Calculations on the (010) face of orthorhombic GeNi₂Si (space group Pmc2₁, no. 26) (16.9 Å thick film) with DFT (PBEsol) yield a work function of 4.47 eV.
Calculations on tetragonal HNa (space group I4/mmm, no. 139) (biaxially strained by +0.5% in the (001) plane) with PBE+D4 yield a calculated widest gap near the Fermi level of 3.869 eV and a calculated gap between filled and empty levels of 3.869 eV.
With DFT-LDA, we obtain for the Al_Si defect (site 3 of 6) in monoclinic CGe₅Si₆ (space group Cm, no. 8) (substituted fraction x = 1/18) a substitution energy of 0.30 eV.
With DFT (PBE), we obtain for the (11-20) surface of InAlBAs3 (space group P3m1) (3.9 Å film) a calculated band gap of 1.47 eV.
Calculations on a (010) thin film of CaSi₂Zr (~8 Å thick, indexed on the ordered crystal's axes) with DFT-LDA yield a density of states at the Fermi level of 0.874 states/eV per atom.
Calculations on trigonal GaInSSe (space group P3m1, no. 156) with PBE+D3(BJ) yield a lattice constant a of 3.814 Å and a lattice constant c of 31.98 Å.
Calculations on the (010) face of orthorhombic CoFe (space group Cmmm, no. 65) (12.0 Å thick film) with EAM (force field) yield a surface energy of 1.77 J/m².
With AM05, we obtain for the Si_In defect in chalcopyrite CuInSe₂ (space group I4̄2d, no. 122) (25% Si doping) a calculated gap between filled and empty levels of 0.000 eV.
With PBE+D3, we obtain for the (010) face of orthorhombic Cd₂O₄Sn (space group Pbam, no. 55) (10.0 Å thick film) (remark: doubtful: it includes the strain energy of another functional's geometry) a surface energy of 1.23 J/m².
Calculations on triclinic AsGa₂In₄P₂Sb₃ (space group P1, no. 1) with DFT-LDA yield a formation energy of -0.17 eV per atom.
Calculations on the (101̄0) face of trigonal AlKMo₂O₈ (space group P3̄m1, no. 164) (9.7 Å thick film) with DFT (PBE) yield a calculated smallest direct gap of 0.723 eV.
With DFT (r2SCAN), we obtain for the (110) surface of HfTiSi4 (space group F222) (8.5 Å film) a density of states within about 0.2 eV of the Fermi level of 0.544 states/eV per atom.
Calculations on the (112̄0) face of rhombohedral InNaSe₂ (space group R3̄m, no. 166) (5.9 Å thick film) with DFT-LDA yield an electron affinity of 4.07 eV.
With DFT (PBEsol), we obtain for monoclinic BrCa₂Cl₃ (space group Pm, no. 6) a mean electron effective mass of 0.80 electron masses.
Calculations on the (100) face of rutile O₂Ti (space group P4₂/mnm, no. 136) (7.0 Å thick film) with DFT (PBE) yield a surface energy of 0.72 J/m². Experimentally, O2Ti (rutile, P42/mnm) has a mean surface energy of 2.2 J/m² (surface enthalpy).
With SevenNet-l3i5 (machine-learned potential), we obtain for the (110) face of tetragonal C₅TaZr₄ (space group I4/mmm, no. 139) (6.9 Å thick film) a surface energy of 1.75 J/m².
With DFT (PBE), we obtain for the (100) face of orthorhombic NbO₅Ta (space group Pmn2₁, no. 31) (5.8 Å thick film) a mean distance to the nearest neighbour of 1.877 Å, a distance between the film's outermost nuclei of 5.164 Å and a shortest distance between two atoms of 1.801 Å.
With PBEsol+D3, we obtain for a nanosheet of hexagonal InTe (space group P6₃/mmc, no. 194) (3 ML) an electron affinity of 4.03 eV.
Calculations on Fe2InSb (space group P21) with DFT (PBEsol) yield a lattice constant a of 5.015 Å, a lattice constant b of 4.969 Å, a lattice constant c of 5.061 Å, a density of 9.197 g/cm³, a mean distance to the nearest neighbour of 2.547 Å and a β of the conventional cell of 94.32 °.
With PBE+D3, we obtain for Ba substituting for Rb in RbMgH3 (space group Pm-3m) (1 in 8) (remark: doubtful) a net spin moment of the cell of 0.407 μB and a largest spin moment on one atom of 0.008 μB.
With DFT-LDA, we obtain for S substituting for Cl (13-fold site) in BaCaF2Cl2 (space group P4mm) (25% S) a net spin moment of the cell of 1 μB and a largest spin moment on one atom of 0.405 μB.
Calculations on the (110) face of B1 HfN (8.0 Å thick film) with DFT (PBEsol) yield a calculated band gap of 0.00 eV. Measurements on bulk HfN (Fm-3m) find a band gap of 0 eV (a metal, no gap).
With DFT (PBE), we obtain for the (110) face of tetragonal CoRuTaTi (space group P4mm, no. 99) (4.4 Å thick film) a density of states within about 0.2 eV of the Fermi level of 0.829 states/eV per atom and a largest spin moment on one atom of 0.000 μB.
Calculations on the (100) face of orthorhombic SiTi (space group Cmmm, no. 65) (3.6 Å thick film) with DFT (PBEsol) yield a mean distance to the nearest neighbour of 2.654 Å, a distance between the film's outermost nuclei of 2.004 Å and a shortest distance between two atoms of 2.654 Å.